Computed values

MgSc2Se4 (space group I-42m); LDA; volume 27.1 Å³ per atom
CuAl2-type Ta2Ni, +2% (100) biaxial strain; EAM (force field); volume 15.6 Å³ per atom [experiment: unstrained Ta2Ni (I4/mcm): volume = 15.55 Å³/atom (diffraction)]
MgZrIrIn (space group F-43m, no. 216), +1.5% axial strain in the [110] direction; MS2; volume 17.8 Å³ per atom
Be5Pt (space group F-43m); r2SCAN; volume 8.8 Å³ per atom